DFT results

With DFT (r2SCAN), we obtain for TiV2CrC4 in R3m (in the unit cell of ZrV2CrC4) a net magnetic moment μ of 0.27 μB/atom.

Calculations on CuPt-ordered InAs0.5Sb0.5 in R3m with DFT (r2SCAN) yield a structural energy difference relative to the P4/nmm form of -235.6 meV/atom.

With DFT (r2SCAN), we obtain for Cu3AsSeS3 in Cm a lattice parameter a of 7.572 angstrom, a length of lattice vector b of 7.508 angstrom, a c-axis length of 6.505 angstrom, a ρ_calc of 4.845 g cm⁻³ and an average nearest-neighbor distance of 2.283 angstrom.

In experiments on AuZn2Ag (Fm-3m), the volume is 15.60 Å³/atom (diffraction). Calculations on AuZn2Ag in P4/mmm with DFT (PBEsol) yield a cell volume per atom of 15.2 Å³/atom.

Measurements on LaCuO3 (P4/mmm) find a volume of 11.59 Å³/atom (diffraction). With TM, we obtain for LaCuO3 in Ama2 (remark: doubtful: the cell isn't fully relaxed) a cell volume per atom of 13.8 Å³/atom.

Calculations on Pd6Au5In in P2/m (on the lattice of Pd6Au5Ag) with DFT (r2SCAN) yield an electronic density of states near the Fermi level (within about 0.4 eV) of 0.505 states/eV per atom, a Hill shear modulus of 37.34 GPa, a VRH-averaged elastic modulus E of 104.6 GPa, a ν (Hill average) of 0.400, a longitudinal sound speed in the polycrystalline material of 3.880 km s⁻¹ and a shear sound speed (polycrystalline) of 1.582 km s⁻¹.

When CeCoGeH (P4/nmm) is measured, the volume is 15.78 Å³/atom (diffraction). Calculations on CeCoGeH in P4/nmm with DFT (PBEsol) yield a cell volume per atom of 14.1 Å³/atom.

With HSE06+D3, we obtain for HgF in I4/mmm (at 0.5 GPa) a softest optical mode frequency at q = 0 (negative if unstable) of 37.10 1/cm.